DFT results

We ran GGA-PBE on InGaAsSb (R3m) (remark: without LO-TO splitting) and found that its highest phonon wavenumber at q = 0 (without LO–TO splitting) is 229 cm⁻¹.
When BiRbLi2I6 (Fm-3m, cubic) is calculated with GGA-PBEsol (remark: without LO-TO splitting), the highest phonon wavenumber at q = 0 (without LO–TO splitting) is 130 cm⁻¹.
When B2 TlBr is calculated with GGA-PBEsol (remark: without LO-TO splitting), the highest phonon wavenumber at q = 0 (without LO–TO splitting) is 40 cm⁻¹. Experimentally, it has a zone-centre TO phonon of 43 cm⁻¹ (infrared reflectivity oscillator fit).
When Sr2TiSnO6 (P4/mmm) is calculated with GGA-PBE (remark: without LO-TO splitting), the highest phonon wavenumber at q = 0 (without LO–TO splitting) is 764 cm⁻¹.
When zinc-blende GaSb (F-43m) (-0.8% uniaxial strain along [001]) is calculated with PET-OMAD-S+D3(BJ) (machine-learned potential) (remark: without LO-TO splitting), the highest phonon wavenumber at q = 0 (without LO–TO splitting) is 226 cm⁻¹. Experimentally, unstrained GaSb (zinc blende, F-43m) has a highest zone-centre phonon of 225.6 cm⁻¹ (Raman scattering).
We ran GGA-PBE on In2YN3 (P-3m1, trigonal) (remark: without LO-TO splitting) and found that its highest phonon wavenumber at q = 0 (without LO–TO splitting) is 546 cm⁻¹.
When Zn2NaGe2 (I4/mmm, tetragonal) ([001] axis strained uniaxially by -1%) is calculated with MACE-MPA-0 (machine-learned potential) (remark: without LO-TO splitting), the highest phonon wavenumber at q = 0 (without LO–TO splitting) is 230 cm⁻¹.
When MgSnPbS3 (I4mm, tetragonal) is calculated with PET-OMAD-S (machine-learned potential) (remark: without LO-TO splitting), the highest phonon wavenumber at q = 0 (without LO–TO splitting) is 324 cm⁻¹.
We ran GGA-PBE on NaCl-type CsBr (pressurized to 1 GPa) (remark: without LO-TO splitting) and found that its highest phonon wavenumber at q = 0 (without LO–TO splitting) is 78 cm⁻¹. Measurements on CsBr (Pm-3m) at ambient pressure find a highest zone-centre phonon of 76.39 cm⁻¹ (measured phonon dispersion).
When hcp Cd (-4.5% equibiaxial strain in (0001)) is calculated with PET-OMAD-S (machine-learned potential) (remark: without LO-TO splitting), the highest phonon wavenumber at q = 0 (without LO–TO splitting) is 104 cm⁻¹.
When C15 V2Ta ([001] axis strained uniaxially by -1%) is calculated with GGA-PBEsol (remark: without LO-TO splitting), the highest phonon wavenumber at q = 0 (without LO–TO splitting) is 374 cm⁻¹.
We ran GGA-PBEsol on α-Li3N (remark: without LO-TO splitting) and found that its highest phonon wavenumber at q = 0 (without LO–TO splitting) is 682 cm⁻¹.
When SiGe (I-4m2, tetragonal) (ε_biax = -2.4% in the (001) plane, all other strains zero) is calculated with Tersoff (force field) (remark: without LO-TO splitting), the highest phonon wavenumber at q = 0 (without LO–TO splitting) is 542 cm⁻¹. When Si0.5Ge0.5 (diamond-type random alloy, Fd-3m) is measured, the highest zone-centre phonon is 490 cm⁻¹ (film, 300 K, Raman scattering).
We ran PET-OMAD-S (machine-learned potential) on WHfO5 (Pm, monoclinic) (remark: without LO-TO splitting) and found that its highest phonon wavenumber at q = 0 (without LO–TO splitting) is 889 cm⁻¹.
We ran GGA-PBEsol on AlCoAg2 (P4/mmm, tetragonal) (remark: without LO-TO splitting) and found that its highest phonon wavenumber at q = 0 (without LO–TO splitting) is 274 cm⁻¹.
When delta-WN (P-6m2, hexagonal) (ε_biax = -1.5% in the (11-20) plane, all other strains zero) is calculated with GGA-PBEsol (remark: without LO-TO splitting), the highest phonon wavenumber at q = 0 (without LO–TO splitting) is 527 cm⁻¹.
We ran GGA-PBE on SnHfSi2O8 (Pmmm, orthorhombic) (remark: without LO-TO splitting) and found that its highest phonon wavenumber at q = 0 (without LO–TO splitting) is 882 cm⁻¹.
When beta-MoSi2 (P6222, hexagonal) ([1-100] axis strained uniaxially by +1.6%) is calculated with GGA-PBEsol (remark: without LO-TO splitting), the highest phonon wavenumber at q = 0 (without LO–TO splitting) is 417 cm⁻¹. As measured, unstrained MoSi2 (I4/mmm) has a highest zone-centre phonon of 440 cm⁻¹ (Raman scattering).
When ZnMgO2 (Pmn21, orthorhombic) (+0.8% equibiaxial strain in (001)) is calculated with GGA-PBE (remark: without LO-TO splitting), the highest phonon wavenumber at q = 0 (without LO–TO splitting) is 525 cm⁻¹.
When Zr4GeO10 (Immm) is calculated with rigid-ion Morse (force field) (remark: without LO-TO splitting), the highest phonon wavenumber at q = 0 (without LO–TO splitting) is 912 cm⁻¹.
We ran r²SCAN on tetragonal TiBaO3 (P4mm, tetragonal) (-0.5% equibiaxial strain in (100)) (remark: without LO-TO splitting) and found that its highest phonon wavenumber at q = 0 (without LO–TO splitting) is 546 cm⁻¹. Measurements on unstrained TiBaO3 (P4mm) find a highest zone-centre phonon of 515 cm⁻¹ (single crystal, Raman).
We ran PET-OMAD-S (machine-learned potential) on GeSn4C5 (R3m, rhombohedral) (remark: without LO-TO splitting) and found that its highest phonon wavenumber at q = 0 (without LO–TO splitting) is 1217 cm⁻¹.
We ran MACE-MPA-0 (machine-learned potential) on CoMn2AuO4 (Pmmm, orthorhombic) (remark: without LO-TO splitting) and found that its highest phonon wavenumber at q = 0 (without LO–TO splitting) is 480 cm⁻¹.
When Ga4P3As (Amm2, orthorhombic) (+2.25% strain along the [100] axis, no transverse cell relaxation) is calculated with GGA-PBEsol (remark: without LO-TO splitting), the highest phonon wavenumber at q = 0 (without LO–TO splitting) is 349 cm⁻¹.